Computed values

PBE0 gives a neutral Ba vacancy in Ba2ZrSnO6 (P4/mmm) (30-atom cell) (remark: doubtful: the k-mesh, or the interpolation on it, may be too coarse) a calculated widest gap in the density of states around EF of 4.658 eV, a cell spin magnetic moment of 0.500 μB and a maximum atom-resolved spin moment of 0.059 μB. Measurements on undoped BaZr0.5Sn0.5O3 (alloy, Pm-3m) find a band gap of 4.2 eV (UV-vis diffuse reflectance at room temperature). LDA predicts that the (0001) surface of β-MoSi2 (P6222) (10.9 Å film) has a surface energy of 2.35 J/m². PBE+D3 predicts that MgZn3S3Se(0 1 0) (Cm) (7.8 Å film) has a calculated band gap of 3.01 eV. PET-MAD-S 1.6 (machine-learned potential) gives CuRh3 (Pm-3m) a VRH shear modulus G of 88.07 GPa, a Young's modulus E in the Hill approximation of 232.7 GPa, an ω_max(Γ) of the simulation cell of 223.6 cm⁻¹, a ΔE_mix vs. Fm-3m Rh and Fm-3m Cu of 83.16 meV atom⁻¹, a ν (Hill average) of 0.321 and a longitudinal wave velocity of the polycrystalline aggregate of 5.371 km s⁻¹. HSE06 predicts that the (010) surface of TiSiN2O (Cc) (8.7 Å film) has a calculated Eg^dir of 2.951 eV. HSE06 gives the (100) surface of GeSi5 (Imm2) (7.8 Å film, hydrogen-capped) a calculated Eg^dir of 1.923 eV. PW91 predicts that SnGeSi4 (Imm2) (remark: doubtful: it includes the strain energy of another functional's geometry) has a ΔHf of 0.10 eV/atom. r²SCAN predicts that Se replacing Sb (site 2 of 5) in InGa6As2Sb5 (R3m) (5% Se) has a DOS within ~0.4 eV of EF of 0.083 states/eV per atom.